According to DFT-PBEsol, tetragonal GeScSbSe$_{4}$ (space group I-4m2) has a lattice constant a of 5.551 Å, a lattice constant c of 11.02 Å, a density of 5.432 g/cm³ and a mean distance to the nearest neighbour of 2.710 Å.
According to rev-vdW-DF2, β-platinum diiodide (shear strain of +1.5% between the [100] and [010] directions) has an energy relative to the unstrained cell of 0.414 meV/atom and a shear stress of 0.278 GPa.
At the DFT-PBEsol level, orthorhombic MgCaAsCl (space group Pmm2) shows a calculated band gap of 0.0 eV.
At the DFT-PBE level, trigonal Al$_{2}$Cr$_{3}$TiC$_{2}$ (space group P3m1) (shear strain of +3.38% between the [1-100] and [11-20] directions) shows a density of states within about 0.2 eV of the Fermi level of 0.601 states/eV per atom.
At the GLLB-SC level, monoclinic WCd$_{2}$ZnN$_{4}$ (space group Pc) (under biaxial strain of -0.75% in the (001) plane) shows a hole mass (harmonic mean over directions) of 1.517 m_e.
According to DFT (LDA), orthorhombic Ta$_{2}$O$_{5}$ (tantalum(V) oxide) (space group Cmmm) (ε$_{biax}$ = -1.5% in the (010) plane, all other strains zero) (remark: doubtful) has an energy relative to the unstrained cell of 12.94 meV/atom.
According to LAK, B1 zirconium mononitride has a volume of 12 Å³/atom. When ZrN (Fm-3m) is measured, the volume is 11.99 Å³/atom (diffraction).
According to GFN1-xTB (tight binding), MgTi2O4 (space group Fd-3m) (-0.8% biaxial strain in the (001) plane) has a volume of 9 Å³/atom.